Simulation summary

Task: estimate the PBE result for CsCdF2I (space group Pmmm) (remark: without LO-TO splitting).
Answer: top zone-centre optical mode 302 cm^-1

Q: What does PET-OMat-S (machine-learned potential) give for MnNi3Al2 (space group P4/mmm) (remark: without LO-TO splitting)?
A: The top zone-centre optical mode is 341 cm^-1.

Task: estimate the PBEsol result for double perovskite Cs2AgInBr6 (space group Fm-3m) (remark: without LO-TO splitting).
Answer: top zone-centre optical mode 169 cm^-1

Task: estimate the PBE result for coloradoite (HgTe) (in the CdTe lattice) (remark: without LO-TO splitting).
Answer: top zone-centre optical mode 103 cm^-1
Measurements on HgTe (zinc blende, F-43m) find a highest zone-centre phonon of 116 cm⁻¹ (film, 1.5 K, resonant Raman scattering).

Q: What does PBEsol give for TiCoPtAl (space group P4mm) (remark: without LO-TO splitting)?
A: The top zone-centre optical mode is 397 cm^-1.

Q: What does MEAM (force field) give for Co5Cu (space group P-6m2) (remark: without LO-TO splitting)?
A: The top zone-centre optical mode is 267 cm^-1.

Task: estimate the PET-MAD-S 1.6 (machine-learned potential) result for Au2PdIn (space group P4/mmm) (under biaxial strain of -1% in the (001) plane) (remark: without LO-TO splitting).
Answer: top zone-centre optical mode 163 cm^-1

Task: estimate the SevenNet-l3i5 (machine-learned potential) result for AgCuGeTe3 (space group Cm) (remark: without LO-TO splitting).
Answer: top zone-centre optical mode 208 cm^-1

Q: What does PBE give for K2TaNbO6 (space group Fm-3m) (remark: without LO-TO splitting)?
A: The top zone-centre optical mode is 867 cm^-1.

Q: What does Tersoff (force field) give for wurtzite SiC (uniaxial strain ε = -1% along [0001]) (remark: without LO-TO splitting)?
A: The top zone-centre optical mode is 1012 cm^-1.
Experimentally, unstrained SiC (3C (zinc blende), F-43m) has a highest zone-centre phonon of 797.5 cm⁻¹ (292 K, FTIR reflectance).

Q: What does MACE-MPA-0 (machine-learned potential) give for Zn2SiGeN4 (space group Pc) (remark: without LO-TO splitting)?
A: The top zone-centre optical mode is 839 cm^-1.

Q: What does PBE give for fluorite-type PtAl2 (under biaxial strain of +1% in the (001) plane) (remark: without LO-TO splitting)?
A: The top zone-centre optical mode is 294 cm^-1.

Task: estimate the PET-OMat-S (machine-learned potential) result for sinoite (Si2N2O) (remark: without LO-TO splitting).
Answer: top zone-centre optical mode 1047 cm^-1

Q: What does PET-OMAD-S (machine-learned potential) give for Mg4GaSb (space group R-3m) (remark: without LO-TO splitting)?
A: The top zone-centre optical mode is 258 cm^-1.

Q: What does LDA give for Si2GeSn (space group R3m) (remark: without LO-TO splitting)?
A: The top zone-centre optical mode is 390 cm^-1.

Q: What does PBEsol give for BaSnS2 (space group R-3m) (remark: without LO-TO splitting)?
A: The top zone-centre optical mode is 231 cm^-1.

Task: estimate the LDA result for Hf2ZrTiO8 (space group P-4m2) (under biaxial strain of +1.6% in the (001) plane) (remark: without LO-TO splitting).
Answer: top zone-centre optical mode 668 cm^-1

Task: estimate the PBE result for PbHgSTe (space group P3m1) (on the lattice of CdHgSTe) (remark: without LO-TO splitting).
Answer: top zone-centre optical mode 188 cm^-1

Q: What does LDA give for Pb2SSe (space group P4/nmm) (sheared by +1.5% between the [100] and [001] axes) (remark: without LO-TO splitting)?
A: The top zone-centre optical mode is 184 cm^-1.

Task: estimate the LCBOP (force field) result for a two-dimensional structure of C (ΔL/L0 = +2% along the in-plane direction orthogonal to a shortest lattice vector, other dimensions clamped) (remark: without LO-TO splitting).
Answer: top zone-centre optical mode 1471 cm^-1

Task: estimate the MACE-MPA-0 (machine-learned potential) result for CoNiCu (space group C2) (remark: without LO-TO splitting).
Answer: top zone-centre optical mode 256 cm^-1

Task: estimate the PET-OMAD-S (machine-learned potential) result for In4Al2N5P (space group Cm) (remark: without LO-TO splitting).
Answer: top zone-centre optical mode 654 cm^-1

Task: estimate the PBEsol result for CdZn2Te3 (space group I-4m2) (remark: without LO-TO splitting).
Answer: top zone-centre optical mode 184 cm^-1

Task: estimate the rigid-ion Morse (force field) result for SnGeO4 (space group P21/c) (under biaxial strain of +1.6% in the (001) plane) (remark: without LO-TO splitting).
Answer: top zone-centre optical mode 842 cm^-1

Task: estimate the PBE result for HfWSiPd (space group Pmmm) (at p = 2.5 GPa) (remark: without LO-TO splitting).
Answer: top zone-centre optical mode 275 cm^-1

Task: estimate the PET-OMat-S (machine-learned potential) result for CuCo2CrO4 (space group C2/m) (remark: without LO-TO splitting).
Answer: top zone-centre optical mode 692 cm^-1

Task: estimate the PBE+D3 result for cubic perovskite CsPbF3 ((001) in-plane biaxial strain of +1.5%, no out-of-plane cell relaxation) (remark: doubtful; without LO-TO splitting).
Answer: top zone-centre optical mode 171 cm^-1

Q: What does PET-OMat-S (machine-learned potential) give for a sheet of MoSeTe (+1.5% uniaxial strain in its plane, at right angles to a shortest lattice vector) (remark: without LO-TO splitting)?
A: The top zone-centre optical mode is 314 cm^-1.

Q: What does revPBE give for TiVGe4 (space group F222) (remark: without LO-TO splitting)?
A: The top zone-centre optical mode is 296 cm^-1.

Q: What does r2SCAN+rVV10 give for TiS2 (space group P-3m1) (remark: without LO-TO splitting)?
A: The top zone-centre optical mode is 377 cm^-1.

Task: estimate the Tersoff (force field) result for GeSi2 (space group P-3m1) (+1.2% biaxial strain in the (0001) plane) (remark: without LO-TO splitting).
Answer: top zone-centre optical mode 513 cm^-1

Q: What does SevenNet-0+D3(BJ) (machine-learned potential) give for half-Heusler TiNiSn (space group F-43m) ((001) in-plane biaxial strain of +2.25%, no out-of-plane cell relaxation) (remark: without LO-TO splitting)?
A: The top zone-centre optical mode is 209 cm^-1.
In experiments on unstrained TiNiSn (F-43m), the highest zone-centre phonon is 255 cm⁻¹ (Raman spectroscopy).